Computed values

## AgNaBr2 (R-3m), S substituting for Br, 1 in 14
DFT (PBEsol) results
calculated maximum gap around the Fermi energy: 1.786 eV
calculated energy gap between occupied and unoccupied states: 0.000 eV

## CdP2 (Pna21), neutral Cd monovacancy (VCd), 24-site supercell
HSE06+D3(BJ) results
remark: doubtful
calculated maximum gap around the Fermi energy: 1.263 eV
measured: undoped CdP2 (phase not stated): band gap 2.02 eV

## SiC (Cm), Al-for-Si substitution (AlSi) (site 6 of 6), 1 out of 12
HSE06 hybrid DFT results
calculated maximum gap around the Fermi energy: 0.967 eV
calculated energy gap between occupied and unoccupied states: 0.000 eV
measured: undoped SiC (phase not stated): band gap 3.0 eV (298 K)

## ordered GaSe0.75S0.25 (P3m1), neutral antisite Se on the S sublattice (SeS), 32-site supercell
PBE0@PBE results
calculated maximum gap around the Fermi energy: 2.345 eV
calculated energy gap between occupied and unoccupied states: 2.345 eV

## Ga2AlN3 (Cm)
B3LYP results
calculated maximum gap around the Fermi energy: 4.354 eV
calculated energy gap between occupied and unoccupied states: 4.354 eV
measured: Ga2AlN3 (alloy, P63mc): band gap 4.09 eV (film, photoluminescence peak)

## ordered Y2In0.5Al0.5N3 (P3m1), neutral antisite In on the Y sublattice (InY) (site 4 of 4), 36-site supercell
DFT (PBEsol) results
calculated maximum gap around the Fermi energy: 1.052 eV
calculated energy gap between occupied and unoccupied states: 1.052 eV

## YScIn2N4 (R3m)
RPBE results
calculated maximum gap around the Fermi energy: 1.216 eV
calculated energy gap between occupied and unoccupied states: 1.216 eV

## RbNaHI (P4mm), Te-for-I substitution (TeI), x_Te = 12.5%
DFT-LDA results
calculated maximum gap around the Fermi energy: 3.239 eV
calculated energy gap between occupied and unoccupied states: 0.000 eV

## YSc2InN4 (I-4m2), Ti-for-Sc substitution (TiSc) (site 2 of 2), x_Ti = 25%
HSEsol results
remark: doubtful: the moment doesn't fit the electron count, so bands are partly filled on this k-mesh
calculated maximum gap around the Fermi energy: 0.549 eV
calculated energy gap between occupied and unoccupied states: 0.000 eV
total spin moment m_s of the cell: 0.667 μB
maximum atom-resolved spin moment: 0.439 μB

## HfZrSnS6 (P3m1)
HSE06 hybrid DFT results
calculated maximum gap around the Fermi energy: 1.555 eV
calculated energy gap between occupied and unoccupied states: 1.555 eV

## ordered InGa0.5Al0.5O3 (P-6m2)
HSE06 hybrid DFT results
calculated maximum gap around the Fermi energy: 3.549 eV
calculated energy gap between occupied and unoccupied states: 3.549 eV

## α-Si3N4 (P31c)
DFT (PBEsol) results
calculated maximum gap around the Fermi energy: 4.580 eV
calculated energy gap between occupied and unoccupied states: 4.580 eV
measured: optical gap 5.6 eV (powder, diffuse reflectance edge)